With HSE06, we obtain for Pb3S2Te (space group C2/m, monoclinic) (Immm ordering) a mean atomic volume of 29 Å³ per atom.
Calculations on Ni6CrSb (space group P4/mmm, tetragonal) (+1.6% strain along [110], no Poisson relaxation) with r2SCAN yield a theoretical VBM–CBM gap of 0.0 eV.
With LDA, we obtain for Ir3La4Ge (space group Pmm2, orthorhombic) a theoretical VBM–CBM gap of 0.0 eV.
Calculations on C4Br4S3 (space group P-1, triclinic) (external pressure of 1 GPa) with r2SCAN+D3(BJ) yield a theoretical lowest direct band-gap energy E_dir of 1.534 eV.
With r2SCAN, we obtain for hcp Ru (space group P63/mmc) (+0.8% biaxial strain in the (0001) plane) a length of lattice vector a of 2.729 Å, a unit-cell edge length c of 4.250 Å, a mass density of 12.25 g/cm^3, a mean nearest-neighbour distance of 2.645 Å, a minimum first-shell distance around Ru of 2.645 Å and a distance from Ru to its farthest first-shell neighbor of 2.729 Å. Experimentally, unstrained Ru (close-packed hexagonal, P63/mmc) has a = 2.706, c = 4.282 Å. Experimentally, unstrained Ru (hcp, P63/mmc) has a density of 12.4 g/cm³ (298 K).
With TASK, we obtain for Al4InPSb4 (space group I-4, tetragonal) (external pressure of 1 GPa) a theoretical VBM–CBM gap of 2.0 eV.
With MACE-MPA-0 (machine-learned potential), we obtain for LaBaC (space group P4/nmm, tetragonal) a lowest q = 0 optical phonon frequency ν_opt (minus sign if imaginary) of 48.59 cm⁻¹.
Calculations on ordered HgS0.75Se0.25 (space group P3m1, trigonal) with WC (remark: doubtful: it includes the strain energy of another functional's geometry) yield an E_f of -0.2 eV atom⁻¹.
With PBEsol, we obtain for AuCu4Tb (space group F-43m, cubic) a DOS within ~0.2 eV of E_F of 1.597 states/eV per atom, a spin polarisation near the Fermi level of -69.38 % and a maximum local spin moment of 5.825 μB. When AuCu4Tb (F-43m) is measured, the ordered moment is 8.9 μB (for Tb, neutron powder diffraction).
With PET-OMat-S (machine-learned potential), we obtain for cubic tungsten trioxide a mean atomic volume of 14 Å³ per atom. In the lab, WO3 (P21/c) shows a volume of 13.22 Å³/atom (diffraction).
With PET-OMat-S (machine-learned potential), we obtain for AlCu4Lu5 (space group P4/mmm, tetragonal) a G_H of 37.73 GPa, a Young's modulus (Voigt–Reuss–Hill average) of 96.90 GPa, an elastic constant C11 of 113.3 GPa, an elastic constant C12 of 54.26 GPa, an elastic constant C13 of 57.70 GPa and an elastic constant C33 of 107.5 GPa.
Calculations on GaPt6Ge (space group I-42m, tetragonal) ((001) plane strained biaxially by -0.8%) with HSE06 yield a mean atomic volume of 15 Å³ per atom.